First-principles data

## Cr3Ge4SnTm2 (C2/c)
PBE results
ΔEf: -0.22 eV atom⁻¹

## HfO6Pb2Ti (P4mm)
r2SCAN+rVV10 results
remark: doubtful: it includes the strain energy of another functional's geometry
ΔEf: -2.80 eV atom⁻¹

## BiO2Pb (P6_3/mmc)
MACE-MPA-0 (machine-learned potential) results
ΔEf: -0.96 eV atom⁻¹

## NiPO3 (R3m)
AM05 results
ΔEf: -0.94 eV atom⁻¹

## zinc-blende ZnS (F-43m)
LDA results
ΔEf: -0.82 eV atom⁻¹
experiment: formation enthalpy -203 kJ/mol (β)

## TaVO5 (Pmc21)
PBE results
remark: doubtful: it includes the strain energy of another functional's geometry
ΔEf: -2.45 eV atom⁻¹

## CoFe2Ni (Cmcm)
PET-OMat-S (machine-learned potential) results
ΔEf: 0.00 eV atom⁻¹

## SiSn (Fm-3m)
revTPSS results
remark: doubtful: it includes the strain energy of another functional's geometry
ΔEf: 0.25 eV atom⁻¹

## LiCuB2C2 (P-3m1)
SevenNet-l3i5 (machine-learned potential) results
ΔEf: -0.06 eV atom⁻¹

## Se5Sn3TaTe3 (Pm)
vdW-DF-cx results
remark: doubtful: it includes the strain energy of another functional's geometry
ΔEf: -0.20 eV atom⁻¹

## HfO4Si (I4_1md)
r2SCAN results
remark: doubtful: it includes the strain energy of another functional's geometry
ΔEf: -3.10 eV atom⁻¹
experiment: HfO4Si (I41/amd): formation enthalpy -2050 kJ/mol (powder, 298 K, drop solution calorimetry)

## Al2CO (P-6m2)
PBE results
ΔEf: -1.22 eV atom⁻¹